Calculated properties

Calculations on HfZrTi2Ge4Si4 in C222, orthorhombic (uniaxial [010] strain of -1.5%) with LDA yield a calculated band gap of 0.0 eV. With PBEsol, we obtain for Ba3SrNb2O9 in P-3m1, trigonal (uniaxial [0001] strain of -1%) a calculated smallest direct gap of 3.046 eV. In experiments on HfO2 (P21/c) at ambient pressure, the volume is 11.53 Å³/atom (diffraction). Calculations on t-hafnia (external pressure of 10 GPa) with PBEsol yield a volume of 10 Å³ per atom. With PBEsol, we obtain for a sheet of WMoS4 (+1.5% uniaxial strain in its plane, at right angles to a shortest lattice vector) an energy relative to the unstrained cell of 2.589 meV/atom and a uniaxial stress, positive in tension of 2.019 N/m. With PBE, we obtain for In2GaAlS6 in R3 a density of 4.212 g/cm³, a mean distance to the nearest neighbour of 2.472 Å, a lattice constant a of 6.417 Å and a lattice constant c of 17.20 Å. Experiment gives Ge (4-layer polytype, P63/mmc) at ambient pressure a highest zone-centre phonon of 299 cm⁻¹ (powder, Raman). Calculations on hexagonal-diamond Ge in P63/mmc (at 1.5 GPa) with PET-MAD-S 1.6 (machine-learned potential) (remark: without LO-TO splitting) yield a highest zone-center phonon of 298 cm⁻¹. With PBEsol, we obtain for AlVRe2 in F-43m, cubic (uniaxial [001] strain of -1.5%) a volume of 14 Å³ per atom. Calculations on Hf2ZrS6 in P-3m1, trigonal (uniaxial [1-100] strain of +0.75%) with HSE06@PBE yield a calculated band gap of 1.7 eV. Calculations on KLiMn3O6 in C2, monoclinic (external pressure of 12 GPa) with PBEsol yield a longest distance from O to its first shell of neighbours of 2.103 Å and a change in volume of -11.26 %. With PBE, we obtain for Ti4CN3 in R-3m, rhombohedral (-4.5% equibiaxial strain in (0001)) a density of states within about 0.2 eV of the Fermi level of 0.341 states/eV per atom, an energy relative to the unstrained cell of 77.06 meV/atom and a mean in-plane stress, positive in tension of -29.91 GPa. Calculations on Pb3Sn2TiO9 in Pm, monoclinic (+0.8% equibiaxial strain in (001)) with HSE03 yield a calculated smallest direct gap of 2.949 eV. With PBE, we obtain for a 2D sheet of Mo3SSe5 (remark: doubtful) an ionization energy of 5.3 eV. Calculations on W2MoSi6 in C222, orthorhombic (uniaxial [100] strain of +0.8%) with PBE yield a volume of 14 Å³ per atom. Calculations on VSnS4 in P2/m, monoclinic (-1.5% equibiaxial strain in (100)) with PBE+D3(BJ) (remark: not the ground state) yield a density of states within about 0.4 eV of the Fermi level of 0.494 states/eV per atom, a largest spin moment on one atom of 0.802 μB, an energy relative to the unstrained cell of 4.007 meV/atom and a mean in-plane stress, positive in tension of -2.314 GPa. As measured, Cu (Fm-3m) has a density of 8900 kg/m³ (300 K). With PBEsol, we obtain for hcp copper in P63/mmc, hexagonal a density of 9.289 g/cm³, a mean distance to the nearest neighbour of 2.512 Å, a lattice constant a of 2.512 Å, a lattice constant c of 4.156 Å and a mean distance from the Cu site to its 12 nearest neighbours of 2.523 Å. Calculations on a 2D sheet of indium monotelluride (lattice parameters set to InSe values) with PBE0@PBE yield a calculated smallest direct gap of 3.116 eV.